According to revPBE+D3, rutile NiF2 [P42/mnm] (remark: D3 may have made this false; in its own antiferromagnetic order) has a net spin moment of 0.00 μB per atom. When Er2CdS4 (Fd-3m) is measured, a = 11.19 Å (spinel). At the vdW-DF-cx level, Er$_2$CdS$_4$ spinel shows a lattice parameter a of 11.084 Å. Experimentally, BiVO4 (phase not stated) has a refractive index of 2.45 (at 670 nm, mean index). According to r2SCAN, tetragonal scheelite bismuth vanadium tetraoxide (geometry optimized at the r²SCAN-D4 level) (remark: of the electrons alone, at long wavelengths) has an index of refraction of 2.55 and a birefringence magnitude of 0.202. Experiment gives La3S4 (I-43d) a formation enthalpy of -401 kcal/mol (298 K). According to revPBE+D3, La3S4 [I-43d] has a ΔE$_f$ of -2.33 eV atom⁻¹. In the lab, EuO (Fm-3m) shows a bulk modulus of 107 GPa. At the r2SCAN+rVV10 level, rocksalt europous oxide shows a bulk elastic modulus of 110 GPa. At the PBE level, monoclinic copper germanium sulphide shows an average volume per atom of 18.9 Å³/atom. When PrScO3 (Pnma) is measured, the band gap is 4.74 eV. At the PBE0 level, orthorhombic praseodymium scandium oxide (geometry optimized with r2SCAN) (remark: 4f levels left out) shows a calculated E$_g$ (direct) of 6.84 eV. According to PBE+D3, A15 V$_3$Ir has a ΔE$_f$ of -0.50 eV atom⁻¹. At the r2SCAN+U with independent particles and HSE06's gap, where absorption reaches 1 per μm level, holmium orthocobaltite (HoCoO$_3$) [Pnma, No. 62] (at the r2SCAN+U geometry) (remark: 4f levels left out) shows a calculated optical band gap energy of 3.30 eV. Experimentally, K2Zn(CN)4 (Fd-3m) has a = 12.529 Å. At the SCAN level, K2Zn(CN)4 [Fd-3m] shows a lattice parameter a of 12.448 Å. As measured, B6O (R-3m) has a volume of 7.34 Å³/atom (diffraction). At the rVV10 level, α-hexaboron monoxide shows an average volume per atom of 7.4 Å³/atom. When K2CuIn3Se6 (C2/c) is measured, the volume is 28.88 Å³/atom (293 K, diffraction). At the PBE level, K2CuIn3Se6 [C2/c] shows an average volume per atom of 30.7 Å³/atom.